Computed values

Measurements on unstrained ZrCl4 (P2/c) find a volume of 27.82 Å³/atom (diffraction). When ZrCl4 (P2/c) (+0.75% biaxial strain in the (010) plane) is calculated with DFT-LDA, the volume is 25 Å³ per atom.
We ran DFT (PBE) on FeGeMn2 (Ama2, No. 40) (-3% [001] uniaxial strain) and found that its magnetic moment is 1.2 μB per atom.